Simulation summary

PBE+SOC gives TiMoN2 in P-3m1 (on the lattice of ZrMoN2) (remark: doubtful) a density of states within about 0.2 eV of the Fermi level of 0.334 states/eV per atom.

PBE gives NiAgAl2 in No. 160 a density of states within about 0.2 eV of the Fermi level of 0.498 states/eV per atom and a mean Fermi velocity of 5.261 10⁵ m/s.

RPBE predicts that GaAl2 in No. 15 (pressurized to 4 GPa) has a density of states within about 0.2 eV of the Fermi level of 0.371 states/eV per atom.

PBEsol gives HgCuAs in No. 129 (pressurized to 1.5 GPa) a density of states within about 0.2 eV of the Fermi level of 0.317 states/eV per atom.

GFN1-xTB (tight binding) predicts that CSi7 in No. 6 (ε = -4.5% along [100], all other strain components zero) has a density of states within about 0.2 eV of the Fermi level of 0.044 states/eV per atom, an energy relative to the unstrained cell of 26.07 meV/atom and a uniaxial stress, positive in tension of -10.04 GPa.

PBEsol predicts that WRuO4 in Cmmm has a density of states within about 0.2 eV of the Fermi level of 0.482 states/eV per atom.

In experiments on TiN (Fm-3m), the shear modulus is 173 GPa (Brillouin scattering), the Young's modulus is 345 GPa, the C11 is 625 GPa (cubic) and the C12 is 165 GPa (cubic). LDA gives osbornite (TiN) a density of states within about 0.2 eV of the Fermi level of 0.393 states/eV per atom, a mean Fermi velocity of 7.445 10⁵ m/s, a shear modulus (Hill average) of 212.4 GPa, a Young's modulus (Hill average) of 520.4 GPa, an elastic constant C11 of 688.9 GPa and an elastic constant C12 of 128.9 GPa.

PBEsol gives Li2VSe2 in No. 42 ((001) biaxial strain, ε∥ = +2%, ε⊥ = 0) a density of states within about 0.2 eV of the Fermi level of 0.538 states/eV per atom, a spin polarisation near the Fermi level of 96.57 %, a largest spin moment on one atom of 2.432 μB and a mean in-plane stress, positive in tension of 1.700 GPa.

r2SCAN gives hexagonal close-packed Zr (pressurized to 4 GPa) a density of states within about 0.2 eV of the Fermi level of 0.830 states/eV per atom and a mean Fermi velocity of 3.837 10⁵ m/s.

PBE gives TaNbSi2 in No. 166 (pressurized to 20 GPa) a density of states within about 0.2 eV of the Fermi level of 0.593 states/eV per atom.

r2SCAN gives a nanosheet of TaWSe4 (biaxially strained in plane by +1.5%) a density of states within about 0.2 eV of the Fermi level of 0.448 states/eV per atom.

PBE gives In2Ni3Sn2 in No. 12 a density of states within about 0.2 eV of the Fermi level of 0.603 states/eV per atom.

revPBE predicts that CoPt2Ni in No. 47 (under biaxial strain of +1.5% in the (100) plane) has a density of states within about 0.2 eV of the Fermi level of 1.125 states/eV per atom, a mean Fermi velocity of 3.219 10⁵ m/s, a spin polarisation near the Fermi level of -58.39 % and a largest spin moment on one atom of 1.954 μB.

BLYP gives cubic perovskite SrTaO3 a density of states within about 0.2 eV of the Fermi level of 0.249 states/eV per atom.

LAK predicts that NbZr2N3 in No. 164 has a density of states within about 0.2 eV of the Fermi level of 0.350 states/eV per atom.

In experiments on HfN (Fm-3m), the plasma energy is 8.01 eV (film, 295 K, Drude-Lorentz fit to published optical spectra). r2SCAN gives B1 HfN a density of states within about 0.2 eV of the Fermi level of 0.294 states/eV per atom, a mean Fermi velocity of 11.20 10⁵ m/s, a Drude plasma energy (mean over directions) of 9.401 eV and a resistivity times mean free path, ρλ (mean over directions) of 6.555 10⁻¹⁶ Ω m².